DFT results

Formula  Space group  System  Theory  Remark  Result  measured
spinel MgV2O4  Fd-3m  -0.8% uniaxial strain along [001]  DFT (PBEsol)  not the ground state  D(E) averaged from about 0.4 eV below to about 0.4 eV above EF 0.645 states/eV per atom; spin polarization near EF 72.70 %; maximum atom-resolved spin moment 1.500 μB; strain energy 0.179 meV atom⁻¹; longitudinal stress in uniaxial tension (+) or compression (−) -0.573 GPa  MgV2O4 (Fd-3m): ordered moment 0.47 μB (for V, the component along c, at a low temperature, by neutron diffraction, on a single crystal)
CaZn2GaAl  F222, orthorhombic  -  DFT (LDA)  -  D(E) averaged from about 0.4 eV below to about 0.4 eV above EF 0.320 states/eV per atom  -
WC-type MoN  -  -  hybrid DFT (HSE06)  -  D(E) averaged from about 0.4 eV below to about 0.4 eV above EF 0.454 states/eV per atom  -
TaVIr2O8  Immm, orthorhombic  -0.5% biaxial strain in the (001) plane  HISS  -  D(E) averaged from about 0.4 eV below to about 0.4 eV above EF 0.097 states/eV per atom; maximum atom-resolved spin moment 0.990 μB; strain energy 1.326 meV atom⁻¹; mean in-plane stress σ∥ (positive = tensile) -4.103 GPa  -
In6AlN6Sb  R3m, rhombohedral  -  DFT (LDA)  -  D(E) averaged from about 0.4 eV below to about 0.4 eV above EF 0.148 states/eV per atom  -
CrHfAs2  P-3m1, trigonal  -  r²SCAN+rVV10  -  D(E) averaged from about 0.4 eV below to about 0.4 eV above EF 0.406 states/eV per atom; maximum atom-resolved spin moment 3.121 μB  -
ordered NbAs0.125P0.875  Cmm2, orthorhombic  -0.8% biaxial strain in the (010) plane  DFT (PBEsol)  -  D(E) averaged from about 0.4 eV below to about 0.4 eV above EF 0.246 states/eV per atom; strain energy 2.100 meV atom⁻¹; mean in-plane stress σ∥ (positive = tensile) -2.626 GPa  -
FePb2  Fmmm  -  v2-sregTM  -  D(E) averaged from about 0.4 eV below to about 0.4 eV above EF 0.639 states/eV per atom; maximum atom-resolved spin moment 2.439 μB  -
MgYIn2O  P4/mmm, tetragonal  -  BEEF-vdW  -  D(E) averaged from about 0.4 eV below to about 0.4 eV above EF 0.546 states/eV per atom; maximum zone-centre vibrational frequency of the computational cell 494.8 cm^-1  -
Zr5VAu2  P-4m2  -  r²SCAN+D3(BJ)  not the ground state  D(E) averaged from about 0.4 eV below to about 0.4 eV above EF 0.765 states/eV per atom; spin polarization near EF -7.33 %; maximum atom-resolved spin moment 2.300 μB; V3Au–Zr3Au mixing energy (Pm-3n endmembers as reference) 13.23 meV atom⁻¹  -
Fe5CoTe6  R-3, rhombohedral  -  PBEsol+SOC  -  D(E) averaged from about 0.4 eV below to about 0.4 eV above EF 1.131 states/eV per atom; maximum atom-resolved spin moment 2.391 μB; maximum absolute site-resolved orbital moment m_orb 0.106 μB  -
HfZr2N  C2, monoclinic  -  r²SCAN+SOC  -  D(E) averaged from about 0.4 eV below to about 0.4 eV above EF 0.570 states/eV per atom; Hf3N–Zr3N mixing energy (P6322 endmembers as reference) 1.895 meV atom⁻¹  -
MgLa2N2  Fmmm, orthorhombic  -  TASK  -  D(E) averaged from about 0.4 eV below to about 0.4 eV above EF 0.275 states/eV per atom  -
CdZrZn  P4/nmm  -  hybrid DFT (HSE06)  -  D(E) averaged from about 0.4 eV below to about 0.4 eV above EF 0.428 states/eV per atom  -
V5Ag  P2/m, monoclinic  -  rMS-RPBEl  -  D(E) averaged from about 0.4 eV below to about 0.4 eV above EF 1.004 states/eV per atom  -
V6CN5  P-3m1, trigonal  -  hybrid DFT (HSE06)  -  D(E) averaged from about 0.4 eV below to about 0.4 eV above EF 0.446 states/eV per atom  -
Y2Ti2SiGe  Imma, orthorhombic  -  DFT (LDA)  -  D(E) averaged from about 0.4 eV below to about 0.4 eV above EF 1.091 states/eV per atom  -
Ru2Rh4InGa5  I4/mmm, tetragonal  -  DFT (PBEsol)  -  D(E) averaged from about 0.4 eV below to about 0.4 eV above EF 0.357 states/eV per atom; Voigt–Reuss–Hill shear modulus 84.24 GPa; modulus of elasticity (Hill average) 222.8 GPa; maximum zone-centre vibrational frequency of the computational cell 250.8 cm^-1; RuRh2Ga3–RuRh2In3 mixing energy (P4/mmm endmembers as reference) 23.24 meV atom⁻¹; Poisson's ratio (Voigt–Reuss–Hill average) 0.322  -
ordered PbSe0.75S1.25  Cm, monoclinic  -  rSCAN  -  D(E) averaged from about 0.4 eV below to about 0.4 eV above EF 0.413 states/eV per atom  -
LuMgTi4Co6  I4/mmm, tetragonal  -  DFT (r2SCAN)  doubtful  D(E) averaged from about 0.4 eV below to about 0.4 eV above EF 0.390 states/eV per atom; spin polarization near EF 61.70 %; maximum atom-resolved spin moment 1.236 μB  -
TiC  Immm  on the lattice of TiB  r²SCAN+rVV10  -  D(E) averaged from about 0.4 eV below to about 0.4 eV above EF 0.143 states/eV per atom  -
TaN  P63/mmc  -  AM05  -  D(E) averaged from about 0.4 eV below to about 0.4 eV above EF 0.180 states/eV per atom  -
Co2ZnSn  I4/mmm, tetragonal  -  TM  -  D(E) averaged from about 0.4 eV below to about 0.4 eV above EF 0.621 states/eV per atom; spin polarization near EF 11.39 %; maximum atom-resolved spin moment 0.499 μB  -
YCuIn  P-62m, hexagonal  -  DFT (LDA)  -  D(E) averaged from about 0.4 eV below to about 0.4 eV above EF 0.502 states/eV per atom  -
Sc3RhZn2  P4/mmm, tetragonal  -  DFT (PBEsol)  -  D(E) averaged from about 0.4 eV below to about 0.4 eV above EF 0.709 states/eV per atom  -
Sc3RuPt2  P4/mmm, tetragonal  -  r²SCAN+D3(BJ)+SOC  -  D(E) averaged from about 0.4 eV below to about 0.4 eV above EF 0.359 states/eV per atom  -
Fe2Pd5Pt  I4/mmm, tetragonal  -  rVV10  -  D(E) averaged from about 0.4 eV below to about 0.4 eV above EF 1.061 states/eV per atom; spin polarization near EF -49.89 %; maximum atom-resolved spin moment 3.187 μB  -
TaGaB  P21/m, monoclinic  -  SG4  -  D(E) averaged from about 0.4 eV below to about 0.4 eV above EF 0.355 states/eV per atom  -
RuGe  Pm-3m  -  DFT (PBEsol)  -  D(E) averaged from about 0.4 eV below to about 0.4 eV above EF 0.239 states/eV per atom; Voigt–Reuss–Hill shear modulus 82.82 GPa; modulus of elasticity (Hill average) 222.5 GPa; c11 434.0 GPa; c12 137.7 GPa; c44 54.94 GPa  -
face-centered cubic Au  -  -  r²SCAN+SOC  -  D(E) averaged from about 0.4 eV below to about 0.4 eV above EF 0.281 states/eV per atom; ħω_p (directional average) 8.930 eV; (ρλ)_avg over directions 8.465 10⁻¹⁶ Ω m²  plasma energy 9.02 eV (Drude fit to measurements, epsilon infinity taken as 1)
La3YIn2Se3S3  Cm, monoclinic  -  DFT (PBEsol)  -  D(E) averaged from about 0.4 eV below to about 0.4 eV above EF 0.444 states/eV per atom; Voigt–Reuss–Hill shear modulus 15.00 GPa; modulus of elasticity (Hill average) 41.17 GPa; Poisson's ratio (Voigt–Reuss–Hill average) 0.372; longitudinal sound velocity vl (polycrystalline) 3.620 km s⁻¹; speed of sound (shear waves, polycrystal) 1.633 km s⁻¹  -
Ta4RhAu3  I4/mmm, tetragonal  -  rev-vdW-DF2  -  D(E) averaged from about 0.4 eV below to about 0.4 eV above EF 0.664 states/eV per atom  -